MACE-MPA-0 (machine-learned potential) gives orthorhombic Al4NiTi in F222 a volume of 15.0 Å³/atom. r2SCAN gives tetragonal ordered BeSn0.5Ge0.5Bi2 in I-4 a density of 7.353 g/cm³, a mean distance to the nearest neighbour of 2.605 Å, a lattice constant a of 6.159 Å, a lattice constant c of 12.45 Å and a mean distance from the Bi site to its 4 nearest neighbours of 2.686 Å. HSE06 predicts that trigonal WZrSe2Te2 in P-3m1 has a density of states within about 0.2 eV of the Fermi level of 0.302 states/eV per atom. r2SCAN gives monoclinic MoAs2 (molybdenum diarsenide) in C2/m a shortest distance from As to its first shell of neighbours of 2.439 Å and a longest distance from As to its first shell of neighbours of 2.948 Å. PBEsol+DMFT gives tetragonal Pt2Mo2TiTa3 in I4mm a largest lasting moment of a d shell in the paramagnet of 0.101 μB, a largest instantaneous moment of a d shell of 1.679 μB and a mass enhancement of the quasiparticles of 1.040. rev-vdW-DF2 gives triclinic ScICl in P1 (under biaxial strain of +1.5% in the (001) plane) an energy relative to the unstrained cell of 2.234 meV/atom and a mean in-plane stress, positive in tension of 0.851 GPa. HSE06+D3(BJ) predicts that AgGaSTe in P3m1 (remark: doubtful: it includes the strain energy of another functional's geometry) has an energy of formation of 0.06 eV/atom. LDA predicts that monoclinic CH7P7O4 in Pc (1.5 GPa) (remark: doubtful) has a mean electron mass of 2.43 m_e. MACE-MPA-0 (machine-learned potential) predicts that Sr2PdAuIn4 in Amm2 has a volume of 25.8 Å³/atom. r2SCAN+SOC gives RbK2P in P4/mmm (P4/mmm order with 33% unlike pairs) (remark: doubtful: it includes the strain energy of another functional's geometry) an energy relative to the Fm-3m order of 320.8 meV/atom. PBEsol+DMFT gives hexagonal WCoAs2 in P63/mmc a largest lasting moment of a d shell in the paramagnet of 0.115 μB, a largest instantaneous moment of a d shell of 1.336 μB and a mass enhancement of the quasiparticles of 1.191. r2SCAN-L predicts that monoclinic Sn2MoHfS8 in C2/m (remark: doubtful: it includes the strain energy of another functional's geometry) has an energy of formation of -0.79 eV/atom. optB86b-vdW gives tetragonal CdGaFe6 in P4/mmm a net moment of 1.81 μB/atom. PBEsol predicts that VFe2Ni3 in P4/mmm (+2.4% biaxial strain in the (001) plane, other dimensions held) has a net moment of 1.08 μB/atom. HSE06 predicts that orthorhombic Ag3PS4 (silver orthothiophosphate) in Pmn21 (shear strain of +4.5% between the [001] and [010] directions) has a calculated band gap of 2.29 eV. Experimentally, unstrained Ag3PS4 (Pmn21) has a band gap of 2.43 eV (powder, diffuse reflectance). PBEsol gives cubic IrHfLiSi in F-43m a bulk modulus of 180 GPa.